Experiment gives Ni2P2O7 (P21/c) a volume of 10.71 Å³/atom (diffraction). We ran r²SCAN+U on Ni$_2$P$_2$O$_7$ (nickel pyrophosphate) [P-31m, no. 162] and found that its volume is 11.7 A^3/atom.
When the (011) face of AlMn$_9$Nb$_3$Sc$_2$ [Imma, no. 74] is calculated with GGA-PBEsol, the γ$_{surf}$ is 2.64 J/m2.
We ran r²SCAN+rVV10 on the (0001) face of As$_2$Bi$_4$Se$_3$ [P-3m1, no. 164] and found that its IP is 5.87 eV.
When Zr6AlGe [Fm-3m] is calculated with r²SCAN, the magnetic moment per atom is 0.00 μB per atom.
When CuGdO$_2$ [R-3m, no. 166] is calculated with a test of r²SCAN's magnetic order (no splitting calculated) (remark: not an altermagnet), the mean altermagnetic spin-splitting energy calculated with the HSE06 hybrid functional is 0.000 eV.
We ran r²SCAN on AlBN$_2$ [Pmc2$_1$, no. 26] and found that its formation energy per atom is -1.36 eV per atom.
We ran r²SCAN on Ba2NiAs2 [Immm] and found that its formation energy per atom is -0.97 eV per atom.
We ran r²SCAN on the (110) surface of MnFe3PtB4 [P42mc] and found that its γ$_{surf}$ is 2.04 J/m2.
When Ce$_3$HfO$_8$ [Pm-3m, no. 221] is calculated with r²SCAN, the bulk elastic modulus is 209 GPa.
In the lab, Bi3Rh (NiB3 type, orthorhombic, Pnma) shows a band gap of 0 eV (a metal, no gap). We ran r²SCAN+rVV10 on Bi$_3$Rh [Im-3, no. 204] and found that its computed electronic band gap is 0.00 eV.
We ran r²SCAN+U on FeKO$_4$Si [P6$_3$, no. 173] and found that its calculated density is 2.89 g/cc and its energy relative to the most stable decomposition products is -11 meV per atom.
We ran r²SCAN+U+rVV10 on O$_5$Sn$_3$V [P2$_1$/c, no. 14] and found that its largest atomic magnetic moment is 1.47 μ_B, its magnetic polarization J is 0.00 T and its energy of the lowest non-ferromagnetic order relative to the ferromagnetic state is -10 meV per magnetic atom.